Simulation summary

r²SCAN+U run on VCrO₄ (space group Pmn2₁) finished: largest atomic moment = 2.35 μB, magnetisation = 0.59 T; vs experiment: VCrO4 (VCrO4 type, Cmcm): ordered moment 2.1 μB (for Cr, neutron diffraction)
G0W0 with the Bethe-Salpeter equation (from r²SCAN) run on Rb₃KB₄F₁₆ (space group P2₁/m) finished: calculated optical gap by G0W0 and the Bethe-Salpeter equation = 11.67 eV, calculated binding energy of the exciton that the optical gap counts = 1.80 eV
r²SCAN+rVV10 run on Pt₂Se (space group P2₁/m) finished: volume = 18.2 Å³/atom
r²SCAN+rVV10 run on CsCeBO₆C (space group P2/c) finished: bulk modulus = 63 GPa
DFT-HSE06 run on BeMn₂As₂ (space group P4₂/nmc) finished: calculated least direct gap = 0.79 eV
DFT-r2SCAN run on Al₄CoLa (space group Pmma) finished: volume = 18.1 Å³/atom; vs experiment: volume 18.40 Å³/atom (diffraction)
DFT-r2SCAN run on Pt₂PdFe (space group P4/mmm) finished: volume = 14.5 Å³/atom
DFT-HSE06 run on Al₆Ni₇Na₃O₂₄ (space group Amm2) finished: volume = 10.9 Å³/atom